Relaxed structures from a DFT study of Cu on Pb's site in Pb2ZrTiO6 (R3m)

They can include metastable forms and reference structures, such as a clean host or a free molecule. Learned potentials proposed many of the starting structures, and made any amorphous part.

A periodic cell (CuO36Pb11Ti6Zr6, charge -3), relaxed in DD-RSH-CAM:
60
Lattice="5.7339 -6.621 -4.7477 -2.867 8.2762 -4.7477 5.7339 6.621 4.7477" pbc="T T T"
O 4.249 2.458 -7.629
Pb 2.845 4.926 -7.098
Ti 2.865 1.654 -6.299
O 7.187 5.809 -5.358
O 5.898 -1.528 -5.26
O 3.009 3.426 -5.274
O 1.455 5.768 -5.332
O 4.336 5.865 -5.322
O 4.461 0.884 -5.239
Pb 5.582 3.198 -4.759
Pb 2.858 -1.548 -4.699
Pb 0.019 3.33 -4.717
Pb 2.845 8.27 -4.704
Pb 8.463 8.282 -4.703
Zr 8.587 4.982 -3.955
Zr 5.714 0.015 -3.812
Zr 2.898 4.937 -3.843
O 8.59 6.719 -2.962
O 4.28 -0.919 -2.855
O 7.328 -0.885 -2.863
O 7.203 4.059 -2.874
O 1.34 4.172 -2.894
O 2.874 6.733 -2.894
O 4.251 9.029 -2.918
O 1.566 9.077 -2.878
O 7.251 9.145 -2.917
O 5.841 1.797 -2.838
O 4.465 4.151 -2.839
Pb 8.531 1.927 -2.445
Pb 5.746 6.641 -2.386
Pb 0.057 6.636 -2.294
Cu 1.963 1.144 -2.009
Ti -0.003 3.316 -1.55
Ti 2.875 -1.68 -1.471
Ti 8.574 -1.571 -1.503
Ti 5.682 3.299 -1.494
Ti 2.887 8.324 -1.502
O 7.218 2.511 -0.597
O 10.003 2.507 -0.585
O 5.823 4.982 -0.593
O 7.165 7.403 -0.602
O 1.519 7.514 -0.564
O 4.352 7.479 -0.608
O 2.918 9.935 -0.612
O 4.363 12.437 -0.581
O 2.954 -0.061 -0.518
O 8.675 -0.012 -0.548
O 1.569 2.593 -0.48
O 4.475 2.542 -0.419
Pb 2.662 4.828 -0.049
Zr 2.851 1.622 0.785
Zr 5.708 6.614 0.831
Zr 8.576 1.73 0.854
O 7.303 5.78 1.844
O 5.819 8.355 1.82
O 4.356 10.694 1.786
O 2.972 3.372 1.879
O 8.635 3.448 1.86
O 4.319 5.677 1.893
Pb 5.437 3.38 2.21
